{"formula": "In₄GaAlN₆", "sg": "P3m1", "case": "[11-20] axis strained by +2%, remaining dimensions unchanged", "xc": "HSE06@PBE", "calculated minimum direct band gap [eV]": 1.255}
{"formula": "rock-salt SrO", "sg": "Fm-3m", "xc": "GW (G0W0@PBE)", "calculated minimum direct band gap [eV]": 5.046, "experiment": "smallest direct gap 5.79 eV (at X, at an unstated temperature, by optical measurements, on a single crystal)"}
{"formula": "ordered Ga₀.₇₅Al₀.₂₅P₀.₅As₀.₅", "sg": "Pmm2", "xc": "PBEsol", "calculated minimum direct band gap [eV]": 1.067}
{"formula": "wurtzite InP", "xc": "HSE03", "calculated minimum direct band gap [eV]": 1.106, "experiment": "InP (P63mc): band gap 1.42 eV (nanostructure, 300 K, photoluminescence)"}